DFT results

| formula | symmetry | system | method | remark | result | observed |
|---|---|---|---|---|---|---|
| MoNbS4 | P-6m2 | - | LDA | - | bulk modulus K 65 GPa | - |
| TaNbO₅ | Pm, no. 6 | (001) in-plane biaxial strain of +1.2% | PBEsol | - | maximum first-shell bond length around tantalum 2.147 angstrom; out-of-plane strain normal to (001) -0.761 % | - |
| NaCu₃O₂ | R-3m, no. 166 | - | PBE+D3(BJ) | - | theoretical lowest direct bandgap 1.323 eV | - |
| AgCrSeTe | R3m, no. 160 | - | PBE | - | total magnetic moment per atom 0.75 Bohr magnetons per atom | - |
| Na6SbBi | P-6m2 | - | PET-MAD-S 1.6 (machine-learned potential) | - | volume 29.9 A^3/atom | - |
| Cd6Se5Te | P3m1 | - | PBEsol | - | Voigt–Reuss–Hill shear modulus 12.64 GPa; Hill-averaged Young's modulus 34.94 GPa; elastic stiffness coefficient c11 66.40 GPa; elastic stiffness coefficient c12 45.46 GPa; elastic stiffness coefficient c13 35.76 GPa; elastic stiffness coefficient c33 76.91 GPa | - |
| NiCuIn | P3m1 | - | PBE | - | average DOS within approximately ±0.2 eV of the Fermi level 0.513 states/eV per atom; average electron speed at the Fermi level 5.718 10⁵ m/s | - |
| YH3 | Fm-3m | +1.2% biaxial strain in the (001) plane | PET-OMat-S (machine-learned potential) | - | volume 8.7 A^3/atom | unstrained YH3 (P-3c1): volume = 9.57 Å³/atom (diffraction) |
| Sr₂ScNbO₆ | P4/mmm, no. 123 | - | AM05 | - | electron effective mass m* 0.41 m_0 | - |
| Ga₂AlAs₃ | Imm2, no. 44 | (001) in-plane biaxial strain of -1% | GFN1-xTB (tight binding) | without LO-TO splitting | highest phonon wavenumber at q = 0 (without LO–TO splitting) 332 cm^-1 | - |
| ZnAuCu | Imma | - | PBEsol | - | average DOS within approximately ±0.2 eV of the Fermi level 0.328 states/eV per atom | - |
| cubic AlN | F-43m, no. 216 | - | HSE06 | - | theoretical lowest direct bandgap 5.719 eV | AlN (F-43m): smallest direct gap = 5.93 eV (film, spectroscopic ellipsometry) |